* monoclinic As1 H2 Sb1 Sr2 in Pm, No. 6: DFT (r2SCAN) density 4.220 g cm⁻³, mean distance to the closest neighbouring atom 2.019 angstrom, average distance between each As atom and its closest neighbour 1.547 angstrom, average distance between each Sb atom and its closest neighbour 1.744 angstrom
* tetragonal Al4 La1 Y5 in P4/mmm, No. 123: DFT-PBEsol cell volume per atom 24.7 Å³ per atom
* tetragonal Mg1 O2 Zn1 in P4/mmm, No. 123, +0.5% uniaxial strain along [110]: rigid-ion Morse (force field) cell volume per atom 9.3 Å³ per atom
* rhombohedral C2 N2 Ti3 V1 in R-3m, No. 166: DFT-PBEsol cell volume per atom 9.4 Å³ per atom
* monoclinic Ca1 Cd1 Se1 Te2 Zn1 in C2, No. 5: r2SCAN+rVV10 (remark: doubtful: it includes the strain energy of another functional's geometry) heat of formation -0.91 eV atom⁻¹
* tetragonal Sb1 Ti1 V2 in P4$_2$/mmc, No. 131: r2SCAN+D3(BJ) calculated electronic band gap 0.00 eV
* tetragonal Cu1 Ga1 Mg4 in I422, No. 97: hybrid DFT (HSE06) heat of formation -0.11 eV atom⁻¹
* monoclinic Lu1 O3 Y1 in P2$_1$/m, No. 11: r2SCAN+D3(BJ) (remark: without LO-TO splitting) highest phonon wavenumber at q = 0 (without LO–TO splitting) 648 cm^-1
* trigonal Ag2 Ga2 S3 Te1 in P3m1, No. 156, at 1 GPa: r2SCAN+D3(BJ) calculated electronic band gap 0.00 eV
* monoclinic Li5 Na3 S4 in Pm, No. 6: DFT (r2SCAN) frequency of the highest optical mode at Γ in the computed cell 478.7 cm^-1
* Ta2SiGe in Cmmm: DFT-PBEsol heat of formation -0.22 eV atom⁻¹
* tetragonal Ba2 Br1 Pb2 Sb1 Se2 in I4/mmm, No. 139: PET-OMAD-S (machine-learned potential) heat of formation -1.07 eV atom⁻¹
* trigonal Cu1 Ga3 Ni2 in P-3m1, No. 164: hybrid DFT (HSE06) lowest optical phonon frequency at Γ (imaginary shown as negative) 78.73 cm^-1
* CsSbF6 in Fm-3m: WC calculated smallest direct gap 5.538 eV
* NaGaO2 in I-42d, -3% biaxial strain in the (100) plane: DFT-PBEsol ε(0) 7.4
* monoclinic Hg2 S1 Te3 Zn2 in Pm, No. 6: hybrid DFT (HSE06) calculated smallest direct gap 0.361 eV, hole effective mass (harmonic mean over directions) 0.124 mₑ
* wurtzite BeTe in P6$_3$mc, No. 186: GW (G0W0 from r2SCAN) calculated smallest direct gap 3.942 eV [experimental value: BeTe (zinc blende, F-43m): smallest direct gap 4.1 eV (300 K, optical reflection)]
* monoclinic Se1 Sn6 Te5 in C2/m, No. 12: DFT-PBEsol bulk modulus B$_0$ 48 GPa
* rhombohedral Bi2 Se2 Sn1 Te2 in R3m, No. 160, +1.6% biaxial strain in the (0001) plane: rVV10 elastic strain energy 3.269 meV atom⁻¹, ⟨σ$_∥$⟩ (tension positive) 0.995 GPa
* tetragonal Al2 Sc3 Zn1 in P4/mmm, No. 123, +3% biaxial strain in the (110) plane: DFT (r2SCAN) mean density of states in a window of roughly ±0.2 eV centred on E$_F$ 0.527 states/eV per atom, elastic strain energy 19.26 meV atom⁻¹, ⟨σ$_∥$⟩ (tension positive) 5.106 GPa
* rhombohedral Ba1 C1 O3 in R3m, No. 160, +1% biaxial strain in the (0001) plane, other dimensions held: WC elastic strain energy 1.593 meV atom⁻¹, ⟨σ$_∥$⟩ (tension positive) 1.684 GPa
* BaSr2Ca3 in P4/mmm: PBEsol+D3(BJ) heat of formation 0.02 eV atom⁻¹
* rhombohedral Al1 As3 Ga4 N2 in R3m, No. 160, +1% biaxial strain in the (0001) plane: hybrid DFT (HSE06) cell volume per atom 18.2 Å³ per atom
* monoclinic Br6 F3 La2 Y1 in C2/m, No. 12: r2SCAN+D3(BJ) m$_e$* 1.08 mₑ
* CuInSe2 in P3m1: DFT (r2SCAN) (remark: without LO-TO splitting) highest phonon wavenumber at q = 0 (without LO–TO splitting) 231 cm^-1 [experimental value: CuInSe2 (I-42d): highest zone-centre phonon 212 cm⁻¹ (unpolarised far-infrared reflectivity)]
* cubic Ga1 Zn1 Zr1 in F-43m, No. 216: PET-OMat-S (machine-learned potential) cell volume per atom 19.1 Å³ per atom
* trigonal Ba1 Bi2 La1 Pt2 in P-3m1, No. 164: revTPSS (remark: doubtful: it includes the strain energy of another functional's geometry) heat of formation -0.81 eV atom⁻¹
* orthorhombic Au1 Cr3 Ir2 Zr6 in Cmmm, No. 65: hybrid DFT (HSE06) calculated electronic band gap 0.00 eV
* monoclinic O8 P2 Sn1 Sr1 in C2/m, No. 12: r2SCAN+D3(BJ) (remark: without LO-TO splitting) highest phonon wavenumber at q = 0 (without LO–TO splitting) 1207 cm^-1
* trigonal Mg1 S4 Se2 Zn5 in P3m1, No. 156: hybrid DFT (HSE06) calculated electronic band gap 2.78 eV
* LiTlS in P3m1: DFT (LDA) heat of formation -0.78 eV atom⁻¹
* trigonal As3 B2 Ga1 in P3m1, No. 156: HISS calculated electronic band gap 1.07 eV